First-principles data

When UAuSb₂ in P4/nmm is calculated with SOGGA, the net spin moment is 0.00 μ_B/atom. Experiment gives it a saturation moment per atom of 0.2 μB (1.9 K, spontaneous magnetization).
When BaCeFe₂O₆ in P4/mmm is calculated with SevenNet-l3i5 (machine-learned potential), the arithmetic mean of the Voigt and Reuss shear moduli is 69.48 GPa, the E_Hill is 177.7 GPa, the C11 is 213.0 GPa, the C12 is 112.1 GPa, the C13 is 83.94 GPa and the C33 is 220.8 GPa.
We ran r²SCAN on Pb₅ZnSe₃Te₃ in P3m1 and found that its calculated smallest direct gap is 0.952 eV.
We ran r2SCAN+D3(BJ) on B₂S₂O₉ in C2 (at a pressure of 3 GPa) and found that its directionally averaged hole effective mass (harmonic mean) is 2.310 m₀.
We ran MS-B86bl on Ba₃ZnSe₄ in R-3c and found that its absorption edge at α = 10 μm⁻¹ is 3.355 eV, its reflectance at 589 nm is 18.81 %, its n(589 nm) is 2.532, its absorption index k at 589 nm is 0.000, its n(193 nm) is 1.933 and its absorption index k at 193 nm is 2.024.
We ran HSE06+D3(BJ) on C₆Cl₂N₂S₄ in P2₁/c (at a pressure of 4 GPa) and found that its calculated smallest direct gap is 1.205 eV.
When F in I4/m (at a pressure of 8 GPa) is calculated with DSH, the calculated energy band gap is 11.36 eV.
When TaWN2 in P-6m2 (-2.4% biaxial strain in the (0001) plane) is calculated with LDA, the electronic DOS in a window of about ±0.2 eV centered on the Fermi energy is 0.363 states/eV per atom, the mean Fermi velocity ⟨vF⟩ is 6.268 10⁵ m/s, the elastic strain energy is 31.73 meV per atom and the average in-plane normal stress (+ tensile, − compressive) is -21.12 GPa.